Formula  Symmetry  Case  Theory  Remark  Result  experimental value
Na3YB2O6  P2_1/c  -  r2SCAN  without LO-TO splitting  top optical phonon 1386 cm⁻¹  -
Ga4NbZr7  P-3m1  -  r²SCAN with the coupling to phonons  -  Sommerfeld coefficient γ in r2SCAN 27.46 mJ/(mol K²)  -
Au3K3P2  R-3m  -  r²SCAN, without spin-orbit coupling, averaged at 300 K  -  mean hole mass 0.76 mₑ  -
Cs3Tl4Ca2Cl11  Imm2  -  r²SCAN+rVV10  -  theoretical least direct gap 3.67 eV  -
TiMgCl6  R3  -  r2SCAN  -  electronic permittivity by r2SCAN 3.66  -
CoNiBeSi  P4/nmm  -  r2SCAN  -  bulk modulus 222 GPa  -
ordered NaTa0.5Nb0.5O3  R3  -  r²SCAN+rVV10  -  energy of formation -2.83 eV per atom  -
LiBrO3  P63  -  r2SCAN  -  highest vibration at Γ, without the longitudinal shift 834 cm⁻¹; strongest Raman line between 120 and 400 cm⁻¹ 371 cm⁻¹; scattering efficiency of the strongest Raman line between 120 and 400 cm⁻¹ 115.9 10⁻⁹ per cm and steradian; scattering efficiency of all the Raman lines between 120 and 400 cm⁻¹, longitudinal ones aside 314.3 10⁻⁹ per cm and steradian; share of the strongest Raman line between 120 and 400 cm⁻¹ in the spectrum's area 14 %  -
AgSn3SbTe5  R3m  -  r²SCAN+rVV10  -  density 6.71 g/cm³; energy above competing phases 17 meV/atom; cohesive energy 3.09 eV/atom  -
Rb4K6Tl5Cl15  Immm  -  r²SCAN+rVV10  -  static permittivity 9.5  -
TlNa3F6  R3  -  HSE06  -  theoretical band gap 5.47 eV  -
In8Rb3  I4/mmm  -  r²SCAN+rVV10  -  net moment 0.00 μB per atom  -
RhNaRb2F6  Fm-3m  -  r²SCAN+rVV10  -  volume 14.8 Å³ per atom  volume 15.31 Å³/atom (diffraction)
ordered Cs0.5Na0.5O  P6_3/mmc  -  r2SCAN  -  net moment 0.00 μB per atom  -
calcium scandium germanate garnet  -  -  r2SCAN  -  energy of formation -2.93 eV per atom  -
BiHg3Sr  I4mm  -  r²SCAN with spin-orbit coupling  -  mean spin splitting at the Fermi level in r2SCAN 132 meV  -
HgSb2S4  C2/m  -  r²SCAN+D4  -  net moment 0.00 μB per atom  -
ordered KMg0.5Cd0.5P  Ibam  start: r²SCAN  G0W0 from r²SCAN  -  least direct gap by G0W0 from r2SCAN 2.21 eV; excess of the least direct gap over the band gap by G0W0 from r2SCAN 0.02 eV  -
chalcopyrite zinc tin diarsenide  -  -  r²SCAN+rVV10  -  energy of formation -0.25 eV per atom  formation enthalpy -58.6 kJ/mol
Cd2BaGe2  I4/mmm  -  r²SCAN+rVV10, from the optical spectrum  -  plasma energy of the free electrons 3.26 eV  -
BaGe2F  P4/nmm  -  r²SCAN+rVV10  -  density 5.67 g/cm³; energy above competing phases 49 meV/atom; cohesive energy 4.58 eV/atom; states at Fermi level 0.15 per eV per atom  -
Pt5CeSi  P4/mmm  -  r2SCAN  -  net moment 0.00 μB per atom  -
ScSbO3  R3m  -  HSE06  -  theoretical least direct gap 4.75 eV; theoretical band gap with spin-orbit coupling 4.66 eV  -
TlCrS2  R3m  start: HSE06  G0W0 from HSE06  -  band gap by G0W0 from HSE06 0.79 eV; least direct gap within one spin by G0W0 from HSE06 2.19 eV; splitting of the conduction edge between the spins by G0W0 from HSE06 0.24 eV; splitting of the valence edge between the spins by G0W0 from HSE06 0.15 eV  -